First-principles data

compound, symmetry, method, computed band-gap energy [eV], measured
double perovskite Sr2InSbO6, -, r2SCAN, 2.64, "optical gap 4.0 eV (roughly, leaving aside a weak absorption at lower energies, at room temperature, by diffuse reflectance, on a powder)"
HfPtAs, F-43m, r2SCAN, 0.00, -
Ga13SbAs7P7, R3, HSE06, 0.64, -
Mn23O42(AsO4)2, R-3, r2SCAN+U+rVV10, 1.00, -
LuZnGaO4, P21/c, HSE06, 4.01, -
La4Sb3, I-43d, r2SCAN+rVV10, 0.00, "band gap 0 eV (anti-Th3P4 type, a metal, no gap)"
SrCu2SiS4, I-42m, r2SCAN+rVV10, 1.58, SrCu2SiS4 (trigonal): band gap 3.04 eV
Cs2Hf9N12, P21/c, HSE06, 0.00, -
Bi2CoIrSe2, P21, HSE06, 0.87, -
Cu5GaSi2Se8, P1, r2SCANh, 0.58, -
LaRhGe3, Pm-3n, r2SCAN, 0.00, "LaRhGe3 (I4mm): band gap 0 eV (a metal, no gap)"
Nb4Mo10P7S14, P321, r2SCAN, 0.00, -
Pd5Al4Sn2, P-3m1, r2SCAN, 0.00, -
ordered Ge0.875Si0.125O2, Fmmm, r2SCAN, 2.84, -
LiSc7Al(NH)(NH2)3F20, P1, HSE06, 4.73, -
ZnSeO3, Pnma, HSE06, 5.15, -
Ra3SnSi3Se, C2/m, r2SCAN+rVV10, 0.76, -
PtP4F12, I-43m, HSE06, 6.40, -
In8SbP7, F-43m, HSE06, 0.88, -
CsRh4Al2Si2, P4/mmm, r2SCAN, 0.00, -
RuSn, P213, HSE06, 0.42, -
ordered Ge0.25Si0.75, R-3m, r2SCAN, 0.61, -
CuTiTaO5, C2/m, r2SCAN, 1.20, -
CuBe4Te3SeI, P1, HSE06, 2.70, -